With DFT-HSE06, we obtain for the BiSb3Te6 (010) surface [P21/m] (6.4 Å film) (remark: doubtful) a calculated lowest direct bandgap of 0.443 eV. When bulk BiSb3Te6 (alloy, R-3m) is measured, the band gap is 0.17 eV (FTIR absorption edge). Calculations on the (010) surface of SrSiO3 [Pna21] (22.5 Å film) with MACE-MPA-0 (machine-learned potential) yield a surface energy per unit area of 0.7 J m-2. Calculations on Ag(Ni) in δ-Al3Ni2 (1 in 12) with DFT-r2SCAN yield a lattice parameter a of 4.027 Å, a c lattice constant of 4.912 Å, an avg. dopant–NN distance (11 neighbors) of 2.636 Å and a relative variation of the volume per atom of 2.303 %. Calculations on the CaMgSb (100) surface [I4/mmm] (4.4 Å film) with DFT (LDA) yield a calculated lowest direct bandgap of 0.159 eV. Calculations on a neutral Te-on-Se antisite (site 1 of 4) in Mn3Se4Te2 [P3m1] (36-atom cell, from the pure elements) with DFT (LDA) (remark: doubtful: it includes the strain energy of another functional's geometry) yield a formation enthalpy of 0.1 eV. With HSE12, we obtain for the ZnHfN2 (11-20) surface [P3m1] (4.8 Å film) (remark: doubtful: it includes the strain energy of another functional's geometry) a surface energy per unit area of 1.8 J m-2. Calculations on Au(Ni) (next to 3 Sb) in La2Ni2SbP [P-6m2] (1 in 8) with PET-OMat-S (machine-learned potential) yield an energy of substitution of 0.1 eV. Calculations on CuRuBr6 [C2/m] with r2SCAN+D3(BJ) yield a maximum site-projected spin moment of 1.330 μB. Calculations on N substituting for C in Y5C [R-3m] (1 in 4) with DFT-PBEsol yield a density of states within about 0.4 eV of the Fermi energy of 1.139 states/eV per atom. Calculations on neutral Va(O) in Ba6In2O [P21/c] (36-atom cell) with DFT-r2SCAN yield a mean radial displacement of the defect's first coordination shell (positive outward) of 0.179 Å and a maximum change in position of a host atom of 0.202 Å. With DFT-PBEsol, we obtain for K2NbCl2Br4 [C2/m] a volume of 29 Å³ per atom. With MACE-MPA-0 (machine-learned potential), we obtain for neutral Va(Ni) (8-fold site) in TiNi3Si4 [Pmc21] (32-atom cell, from the pure elements) a formation enthalpy of 1.9 eV. With r2SCAN+D3(BJ), we obtain for CuC4N2H4Cl2 [C2/m] a magnetization M of 0.1 μ_B/atom. Calculations on a (100)-cut slab of CaAuGa (about 8 Å thick (on the ordered crystal's own axes), with Sr for the outermost Ca) with DFT-HSE06 yield a work function of 2.5 eV. With MACE-MPA-0 (machine-learned potential), we obtain for neutral Va(Ni) (next to 8 Ni and 4 Pt) in FePt3Ni12 [I4/mmm] (32-atom cell, from the pure elements) a formation enthalpy of 1.4 eV. Calculations on Au(Pd) in PdF4 [I41md] (1 in 8) with DFT-HSE06 yield an energy of substitution of 2.4 eV. Calculations on the gamma-Ni (111) surface (8.0 Å film) with CHGNet 0.3.0 (machine-learned potential) yield a surface energy per unit area of 1.7 J m-2. Experimentally, Ni (Fm-3m) has a mean surface energy of 1.86 J/m² (in ultra high vacuum or helium). Calculations on TaPt3Se6Te2 [P3m1] with BEEF-vdW (remark: doubtful: it relaxed to a cell whose proportions differ from the given one's by over 8%) yield a density of states within about 0.4 eV of the Fermi energy of 0.359 states/eV per atom. Calculations on the AuO (110) surface [I41/a] (9.6 Å film) with DFT-r2SCAN yield an EA of 6.3 eV. Calculations on the (101) surface of Sc5IrNi4 [P4/mmm] (9.2 Å film) with vdW-DF-cx yield a work function of 2.9 eV. With DFT-HSE06, we obtain for Ag3SbF12 [P-1] a calculated largest energy gap near the Fermi level of 1.687 eV and a calculated HOMO-LUMO gap of 0.080 eV. With r2SCAN+D3(BJ), we obtain for the (010) surface of GaAlAsSb [Cm] (13.3 Å film) a work function of 4.5 eV. With DFT-r2SCAN, we obtain for the (100) surface of LaPdNiSb2 [P4/nmm] (9.1 Å film) a work function of 4.1 eV. With DFT-HSE06, we obtain for Cd(Al) in In3AlAsSb3 [Pmm2] (1 in 4) (remark: doubtful: it includes the strain energy of another functional's geometry) an energy of substitution of 0.8 eV. With DFT-PBEsol, we obtain for neutral Va(As) (site 5 of 7) in In3Al4As7 [Cm] (42-atom cell) (remark: doubtful: the moment doesn't fit the electron count, so bands are partly filled on this k-mesh) a total spin magnetic moment of the cell of 0.516 μB and a maximum site-projected spin moment of 0.055 μB. Calculations on a (100)-cut slab of HfTa2Al2 (about 11 Å thick (on the ordered crystal's own axes), with In for the outermost Al) with DFT-PBEsol yield an average nearest-neighbor distance of 2.688 Å, a thickness between the outermost atoms of 9.760 Å and a substituent–host nearest-neighbor distance in the film of 2.796 Å. With r2SCAN+D3(BJ), we obtain for a neutral Ag-on-Y antisite (next to 5 Ag and 3 Ga) in Y4Ag3Ga [R-3m] (32-atom cell) a density of states within about 0.4 eV of the Fermi energy of 0.676 states/eV per atom. Calculations on the InSn2 (001) surface [I4/mmm] (7.4 Å film) with TM yield a surface energy per unit area of 0.6 J m-2. Calculations on Al6P3As2Sb [Cm] with DFT-r2SCAN yield a calculated largest energy gap near the Fermi level of 1.160 eV and a calculated HOMO-LUMO gap of 1.160 eV. With DFT-r2SCAN, we obtain for the RuCuGa2 (110) surface [P4/mmm] (6.6 Å film) an average nearest-neighbor distance of 2.570 Å, a film thickness t from the outermost nuclear positions of 4.585 Å and a shortest interatomic contact of 2.512 Å. With DFT-PBEsol, we obtain for La2Sc2N2O3 [Cm] an enthalpy of formation of -2.5 eV/atom. With DFT-r2SCAN, we obtain for the Ca4Ag2InGa (11-20) surface [R-3m] (13.0 Å film) a work function of 3.2 eV.